Calculated properties

PET-OMat-S (machine-learned potential) gives tetragonal AgS₄I (space group I4₁/a) (remark: without LO-TO splitting) a maximum zone-center phonon frequency (no LO-TO splitting) of 597 1/cm. PET-OMAD-S (machine-learned potential) gives hexagonal Pb₅As₃H (space group P6₃/mcm) (remark: without LO-TO splitting) a maximum zone-center phonon frequency (no LO-TO splitting) of 238 1/cm. MACE-MPA-0 (machine-learned potential) gives rhombohedral GaInPAs (space group R3m) (-0.75% biaxial strain in the (0001) plane) (remark: without LO-TO splitting) a maximum zone-center phonon frequency (no LO-TO splitting) of 331 1/cm. PET-MAD-S 1.6 (machine-learned potential) predicts that tetragonal cupric oxide (CuO) (space group P4₂/mmc) (+2% uniaxial strain along [110]) (remark: without LO-TO splitting) has a maximum zone-center phonon frequency (no LO-TO splitting) of 544 1/cm. As measured, unstrained CuO (monoclinic (tenorite), C2/c) has a highest zone-centre phonon of 625 cm⁻¹ (powder, 300 K, Raman spectroscopy). Stillinger-Weber (force field) gives rhombohedral Zn₂SeTe (space group R3m) (-3% biaxial strain in the (0001) plane) (remark: without LO-TO splitting) a maximum zone-center phonon frequency (no LO-TO splitting) of 325 1/cm. AM05 gives trigonal CuAgCl₂ (space group P3m1) (remark: without LO-TO splitting) a maximum zone-center phonon frequency (no LO-TO splitting) of 248 1/cm. LDA predicts that tetragonal Si₃Sn (space group P4̄m2) (remark: without LO-TO splitting) has a maximum zone-center phonon frequency (no LO-TO splitting) of 459 1/cm. r2SCAN predicts that vacancy-ordered double perovskite cesium tellurium chloride (space group Fm3̄m) (remark: without LO-TO splitting) has a maximum zone-center phonon frequency (no LO-TO splitting) of 282 1/cm. Measurements on Cs2TeCl6 (Fm-3m) find a highest zone-centre phonon of 289 cm⁻¹ (single crystal, Raman). PET-OMat-S+D3(BJ) (machine-learned potential) gives monoclinic CdMgCl₄ (space group P2/m) (remark: without LO-TO splitting) a maximum zone-center phonon frequency (no LO-TO splitting) of 300 1/cm. PET-MAD-S 1.6+D3(BJ) (machine-learned potential) gives Cs2TaNbS6 (space group Fm-3m) (remark: without LO-TO splitting) a maximum zone-center phonon frequency (no LO-TO splitting) of 446 1/cm. MACE-MPA-0 (machine-learned potential) predicts that IrNi2CuAl2 (space group P-4m2) (remark: without LO-TO splitting) has a maximum zone-center phonon frequency (no LO-TO splitting) of 366 1/cm. PBEsol predicts that pyrite iridium oxide (+1% biaxial strain in the (111) plane) (remark: without LO-TO splitting) has a maximum zone-center phonon frequency (no LO-TO splitting) of 688 1/cm. As measured, unstrained IrO2 (rutile, P42/mnm) has a highest zone-centre phonon of 752 cm⁻¹ (Raman scattering). MACE-MPA-0 (machine-learned potential) gives rock-salt zirconium nitride (space group Fm3̄m) (-1.5% biaxial strain in the (001) plane) (remark: without LO-TO splitting) a maximum zone-center phonon frequency (no LO-TO splitting) of 446 1/cm. r2SCAN gives cubic PtRu₂Nb (space group Fm3̄m) (remark: without LO-TO splitting) a maximum zone-center phonon frequency (no LO-TO splitting) of 147 1/cm. MACE-MPA-0 (machine-learned potential) predicts that LaLuO3 (space group P3m1) (-1.6% biaxial strain in the (0001) plane) (remark: without LO-TO splitting) has a maximum zone-center phonon frequency (no LO-TO splitting) of 505 1/cm. PBE+D3(BJ) predicts that monoclinic MoWS₃Se (space group Cm) (+2.25% shear strain between [001] and [010]) (remark: without LO-TO splitting) has a maximum zone-center phonon frequency (no LO-TO splitting) of 438 1/cm.